RS-DDH gives orthorhombic MgNa2BrClI2 (No. 71) a calculated smallest direct gap of 5.434 eV.
r2SCAN gives orthorhombic CaMg3O4 (No. 47) a lowest optical phonon at the zone centre (negative if imaginary) of 138.7 cm⁻¹, a mean lattice thermal conductivity at 300 K of 10.20 W/(m K) and a mean lattice thermal conductivity at 300 K with a single isotope of each element of 10.31 W/(m K).
PBEsol gives TiGaSb (P4/nmm) an elastic constant C33 of 149.2 GPa, an elastic constant C44 of 49.59 GPa, a Drude plasma energy (mean over directions) of 4.288 eV, a Drude plasma energy (in the basal plane) of 4.594 eV, a Drude plasma energy (along c) of 3.597 eV and a resistivity times mean free path, ρλ (mean over directions) of 10.90 10⁻¹⁶ Ω m².
PBEsol0 gives trigonal VZrI6 (No. 162) (remark: not the ground state) a magnetic moment of 0.38 μB/atom.
r2SCAN predicts that YAu (Cmcm) has a volume of 23.8 Å³/atom. As measured, YAu (Pm-3m) has a volume of 22.54 Å³/atom (diffraction).
HSE06 gives CsIrS2 (R-3m) a calculated band gap of 2.26 eV.
PBEsol predicts that orthorhombic Ta3Ge2Si4 (No. 21) (remark: without LO-TO splitting) has a highest zone-center phonon of 405 cm-1.
HSE12s predicts that GaAlSb2 (R3m) (at 4 GPa) has a calculated smallest direct gap of 1.326 eV.
PBEsol+D3(BJ) gives monoclinic HgSnSrO2Br2 (No. 8) an electron effective mass of 0.75 m_e.
PBEsol predicts that tetragonal La2SrS2F4 (No. 139) (-1% equibiaxial strain in (001)) has an energy relative to the unstrained cell of 1.731 meV/atom and a mean in-plane stress, positive in tension of -1.599 GPa.
HSE06 predicts that rhombohedral AlGa4PAs4 (No. 160) (-1.5% equibiaxial strain in (0001)) has a lattice constant a of 3.929 Å, a lattice constant c of 49.16 Å, a density of 4.825 g/cm³, a mean distance to the nearest neighbour of 2.411 Å, a shortest distance from Ga to its first shell of neighbours of 2.394 Å and a longest distance from Ga to its first shell of neighbours of 2.458 Å.
PBEsol gives half-Heusler SnPdHf a volume of 20.8 Å³/atom. As measured, it has a volume of 20.83 Å³/atom (diffraction).
r2SCAN predicts that orthorhombic Sn2HfGeO8 (No. 35) has a static dielectric constant of 14.7.
optPBE-vdW gives hexagonal LiKSe (No. 187) an electron effective mass of 0.29 m_e.
HSE12 gives cubic Rh2MgSi (No. 225) a density of states within about 0.2 eV of the Fermi level of 0.152 states/eV per atom and a mean Fermi velocity of 8.028 10⁵ m/s.
r2SCAN gives rhombohedral HgNa3F6 (No. 146) (under 16 GPa pressure) (remark: doubtful: a missing or small moment may come from starting with too little spin, or none) a calculated band gap of 0.00 eV.
HSE06 predicts that monoclinic AlGa2InSb2As2 (No. 8) (ε_[001] = -1%, uniaxial) has a longest distance from Al to its first shell of neighbours of 2.654 Å and a mean transverse strain of 0.247 %.
rVV10 predicts that In4O4I3Br (Cm) (remark: without LO-TO splitting) has a highest zone-center phonon of 562 cm-1.
LDA gives Al2SnSe (I-42d) (remark: doubtful) a hole mass (harmonic mean over directions) of 0.479 m_e.
TASK predicts that rhombohedral MgSrS2O8 (No. 148) has a calculated smallest direct gap of 9.081 eV.
HSE06 predicts that rhombohedral SrAs2Sc2O7 (No. 155) has a calculated band gap of 5.33 eV.
HSE06 gives wurtzite CdSe (No. 186) a calculated band gap of 1.56 eV. In the lab, CdSe (P63mc) shows a band gap of 1.75 eV (wurtzite, 300 K).
rVV10 gives monoclinic FeMn2CrSc2 (No. 12) (remark: doubtful) a density of states within about 0.2 eV of the Fermi level of 0.960 states/eV per atom, a spin polarisation near the Fermi level of -29.24 % and a largest spin moment on one atom of 2.173 μB.
r2SCAN predicts that Cs4ZnP2 (R-3m) has a volume of 43.2 Å³/atom.
PBEsol gives K3RbBeP2 (R3m) a lowest optical phonon at the zone centre (negative if imaginary) of 53.34 cm⁻¹.
B1WC gives Ba2TcH7 (Cm) (+2.25% shear strain between [001] and [010]) a calculated band gap of 2.68 eV.
PBEsol gives KTiF2Cl2 (P4/mmm) a lowest optical phonon at the zone centre (negative if imaginary) of 76.57 cm⁻¹.
PET-MAD-S 1.6 (machine-learned potential) predicts that GeTaSi2C3Sn (Cm) has a formation energy of 0.33 eV/atom.
AM05 predicts that BaMgSO (Cmcm) has an electron effective mass of 0.48 m_e.
HSE06 gives Zn2PbSnS4 (P2/m) a calculated band gap of 0.24 eV.
HSE06 gives GdOF (P4/nmm) a volume of 12.3 Å³/atom.
r2SCAN gives tetragonal Zn3PdNi2 (No. 123) a resistivity times mean free path, ρλ (along c) of 18.73 10⁻¹⁶ Ω m².